## fcc Sr
revPBE results
compressional wave velocity vp: 2.64 km s⁻¹
S-wave velocity VS: 1.45 km s⁻¹
θD: 121 K
lab value: longitudinal speed of sound 2.7 km/s, transverse speed of sound 1.45 km/s, Debye temperature 147 K (compiled low-temperature limit)

## 1T-CrTe2
revTPSS results
compressional wave velocity vp: 3.06 km s⁻¹
S-wave velocity VS: 1.67 km s⁻¹
θD: 185 K

## SrAuSi3 (I4mm)
MS2 results
compressional wave velocity vp: 4.91 km s⁻¹
S-wave velocity VS: 2.68 km s⁻¹
θD: 332 K
lab value: Debye temperature 410 K (polycrystal, calorimetric, low-temperature specific heat)

## BaFe2Se3 (Pnma)
LDA results
compressional wave velocity vp: 3.73 km s⁻¹
S-wave velocity VS: 2.10 km s⁻¹
θD: 249 K
lab value: Debye temperature 435 K (powder, from Debye-model fit to temperature dependence of 57Fe centre shift, Mössbauer centre shift)